DFT results

According to PBE, In5GaN6 (space group P3m1) (+1% uniaxial strain along [0001]) has a lattice constant a of 3.515 Å, a lattice constant c of 17.34 Å, a density of 6.516 g/cm³, a mean distance to the nearest neighbour of 2.129 Å, a shortest distance from In to its first shell of neighbours of 2.163 Å and a longest distance from In to its first shell of neighbours of 2.215 Å.

According to r²SCAN, Ti4CN3 (space group C2/m) has a lattice constant a of 10.01 Å, a lattice constant b of 3.012 Å, a lattice constant c of 5.218 Å, a density of 5.266 g/cm³, a mean distance to the nearest neighbour of 2.119 Å and a β of the conventional cell of 100.0 °.

At the PBEsol level, calcium tantalum oxide (CaTaO3) (space group Pm-3m) shows a lattice constant a of 3.987 Å, a density of 7.051 g/cm³, a mean distance to the nearest neighbour of 2.158 Å, a shortest distance from Ca to its first shell of neighbours of 2.819 Å and a longest distance from Ca to its first shell of neighbours of 2.819 Å.

According to r²SCAN, B13N2 (space group R-3m) (at 8 GPa) has a lattice constant a of 5.428 Å, a lattice constant c of 12.25 Å, a density of 2.686 g/cm³, a mean distance to the nearest neighbour of 1.581 Å, a shortest distance from N to its first shell of neighbours of 1.411 Å and a longest distance from N to its first shell of neighbours of 1.551 Å. Experimentally, B13N2 (R-3m) at ambient pressure has a = 5.446, c = 12.265 Å (297 K, diffraction) and a density of 2.666 g/cm³.

At the PBEsol level, lithium niobium oxide (Li4NbO4) (space group I4/m) (at 8 GPa) shows a lattice constant a of 7.417 Å, a lattice constant c of 3.168 Å, a density of 3.519 g/cm³, a mean distance to the nearest neighbour of 1.857 Å, a shortest distance from O to its first shell of neighbours of 1.849 Å and a longest distance from O to its first shell of neighbours of 2.013 Å.

At the PBE level, rubidium gold selenide (RbAu3Se2) (space group P-3m1) (+1.5% uniaxial strain along [0001]) shows a lattice constant a of 6.256 Å, a lattice constant c of 5.719 Å, a density of 7.146 g/cm³, a mean distance to the nearest neighbour of 2.695 Å, a shortest distance from Se to its first shell of neighbours of 2.475 Å and a longest distance from Se to its first shell of neighbours of 2.475 Å. Experiment gives unstrained RbAu3Se2 (P-3m1) a = 6.112 Å (single crystal, single-crystal diffraction).

According to PBEsol, SnGe2SiO8 (space group Imm2) (+3% biaxial strain in the (100) plane) has a lattice constant a of 6.192 Å, a lattice constant b of 6.562 Å, a lattice constant c of 6.030 Å, a density of 5.694 g/cm³, a mean distance to the nearest neighbour of 1.872 Å and a shortest distance from Si to its first shell of neighbours of 1.828 Å.

According to PBE, LuAP (LuAlO3) (space group C2/m) has a lattice constant a of 11.32 Å, a lattice constant b of 3.142 Å, a lattice constant c of 6.816 Å, a density of 7.088 g/cm³, a mean distance to the nearest neighbour of 1.966 Å and a β of the conventional cell of 104.9 °. Measurements on LuAlO3 (perovskite, Pnma) find a density of 8.34 g/cm³ (single crystal).